First-principles data

Mg2Ag2In, slab model of the (100) surface, roughly 8 angstroms thick, using the ordered phase's crystallographic axes, outermost silver atoms replaced by gold; SCAN+rVV10; calculated band gap 0.0 eV
Ca2MnV2O8 [C2/m]; HSE; calculated band gap 2.0 eV
AgCu6 [Immm], (110) surface, 8.4 Å film; SG4; calculated band gap 0.0 eV
Cu5Zn2Al, slab model of the (100) surface, ~7 Å thick ({110} of the parent tetragonal lattice); HISS; calculated band gap 0.0 eV
layered LiRhO2 (11-20), film thickness 9.1 Å; GGA-PBEsol; calculated band gap 0.0 eV
TiSnPtS6 [#146], atomically thin sheet, N = 4 layers; HSEsol (remark: doubtful: the cells may differ in a second way, such as a distortion that only some of them made, so their differences needn't come from the stated change); calculated band gap 1.5 eV
YbBr2 (010) [#61], film thickness 13.5 Å; HSE (remark: doubtful); calculated band gap 3.2 eV
BaFeSi3 [I4mm], (100) surface, 8.5 Å film; HSE; calculated band gap 0.0 eV
LaNi4In6 (100) [#121], film thickness 10.0 Å; HSE; calculated band gap 0.0 eV
MgZn2O3 (11-20) [#164], film thickness 9.0 Å; HSE; calculated band gap 2.3 eV; vs experiment: MgZn2O3 (alloy, P63mc): band gap 3.99 eV (film, optical transmission)
ZrCoSi [#62]; HSE; calculated band gap 0.0 eV
Ba2AuP (11-20) [#166], film thickness 9.3 Å; HSEsol+SOC; calculated band gap 1.0 eV
BeZnTe2 (010) [#33], film thickness 12.4 Å; HLE17; calculated band gap 2.9 eV
RbHS [#63]; HSE; calculated band gap 4.1 eV
V5Al2 (100) [#12], film thickness 9.1 Å; r²SCAN; calculated band gap 0.0 eV
ZrPdBi [#51]; vdW-DF2; calculated band gap 0.0 eV
HfPd2Cu (100) [#59], film thickness 6.8 Å; HSE; calculated band gap 0.0 eV
BeSeO [#198]; HSE; calculated band gap 2.7 eV
GeTe2 [C2/c]; HSE12s; calculated band gap 0.4 eV; vs experiment: GeTe2 (phase not stated): optical gap 0.81 eV (film, annealed at 120 °C, partly crystallised, Tauc plot)
NiAl [#156]; GGA-PBEsol; calculated band gap 0.0 eV; vs experiment: NiAl (CsCl structure, Pm-3m): band gap 0 eV (metallic, no gap)
KMnTe2 [#119]; TM; calculated band gap 0.0 eV
Zr3MoZn2 [#65]; r2SCAN+SOC; calculated band gap 0.0 eV
Sc2ZrIn (100) [#139], film thickness 6.6 Å; HSE; calculated band gap 0.0 eV
In2TeSe [P63mc], sheet, 2 layers; LDA; calculated band gap 0.7 eV
ZrWGe [#62]; r²SCAN; calculated band gap 0.0 eV
BaPd2Al5 [#71]; HSE; calculated band gap 0.0 eV
Cu2SnSSe2 (110) [#36], film thickness 17.6 Å; r2SCAN+D3(BJ)-ATM; calculated band gap 0.3 eV
Mg2Zn3SSe4 (11-20) [#160], film thickness 8.0 Å; LDA; calculated band gap 2.4 eV
Sc2MnC2 [#12]; HSE12s; calculated band gap 0.0 eV
YAu2In, (110) film, about 7 Å thick, with Hg for the outermost Au; HISS; calculated band gap 0.0 eV
CaPb4S5 [#71]; HSE; calculated band gap 1.3 eV
HgPH3 [#11]; HISS+SOC; calculated band gap 2.3 eV